Q: What does r2SCAN meta-GGA give for YAlGe (P-6m2)?
A: The formation energy from the elements is -0.69 eV per atom.

Q: What does M06-SX give for AlGa2AsO7 (Cm) (at the lattice parameters of AlGa2PO7)?
A: The calculated minimum direct energy gap is 6.005 eV.

Task: estimate the HSE06 hybrid DFT result for CdZn3Se2STe (Cm).
Answer: highest Γ-point phonon frequency of the simulation cell 276.8 cm⁻¹ and mixing energy relative to CdZn3S3Te and CdZn3Se3Te in the Cm structure 2.429 meV per atom

Q: What does vdW-DF-cx give for Ba3Pd3Zn3CdSi2 (Cm)?
A: The formation energy from the elements is -0.45 eV per atom.

Q: What does AM05 give for Al2Ir (C2/m) (remark: doubtful: it includes the strain energy of another functional's geometry)?
A: The formation energy from the elements is -0.52 eV per atom.

Task: estimate the r2SCAN meta-GGA result for Mg2Hg2ZnS5 (R3m).
Answer: ρ_calc 4.811 g/cm^3, mean nearest-neighbour (NN) spacing 2.440 Å, lattice parameter a 4.040 Å, cell length c 49.48 Å and mean bond length between the S site and its 4 nearest neighbours 2.476 Å

Q: What does r2SCAN+D3(BJ) give for Sn2HfS3Se3 (P3m1)?
A: The cell volume per atom is 24.4 A^3/atom.

Task: estimate the PET-OMat-S (machine-learned potential) result for Sc3RuAg2 (P4/mmm).
Answer: cell volume per atom 19.0 A^3/atom

Task: estimate the optPBE-vdW result for Cd3Zn2S4Te (Imm2) (remark: doubtful: the gap is so narrow that the bands may be inverted).
Answer: hole effective mass (harmonic mean over directions) 0.550 m₀

Q: What does HSE06 hybrid DFT give for stannite-type Cu2MnSnS4 (under biaxial strain of +1.5% in the (110) plane, other dimensions fixed)?
A: The maximum atom-resolved spin moment is 4.494 μB, the strain energy Es is 4.327 meV per atom and the average in-plane stress (σxx + σyy)/2 (tensile > 0) is 2.160 GPa.
Experiment gives unstrained Cu2MnSnS4 (I-42m) an ordered moment of 4.28 μB (single crystal, for Mn, 2 K, single-crystal neutron diffraction).

Q: What does N12 give for PtSn4 (Ccce)?
A: The cell volume per atom is 23.3 A^3/atom.
In experiments on it, the volume is 23.39 Å³/atom (diffraction).

Task: estimate the PET-MAD-S 1.6 (machine-learned potential) result for Nb3MoRu2 (Cmmm) (-0.75% equibiaxial strain in (001)).
Answer: cell volume per atom 16.0 A^3/atom

Task: estimate the r2SCAN meta-GGA result for In2AlBSb4 (Amm2).
Answer: cell volume per atom 29.1 A^3/atom

Q: What does DFT (PBEsol) give for MgIn2SnO6 (R3)?
A: The lowest ω_opt(Γ) (< 0 if imaginary) is 133.3 cm⁻¹, the average ε∞ is 4.513, the polarization-averaged long-wavelength refractive index is 2.124 and the signed birefringence (nε − nω) is -0.054.

Q: What does r2SCAN+SOC give for TaNbW2Mo8 (P-1)?
A: The formation energy from the elements is -0.08 eV per atom.

Task: estimate the DFT (PBEsol) result for Cd6S5Se (P31m).
Answer: bulk modulus K 60 GPa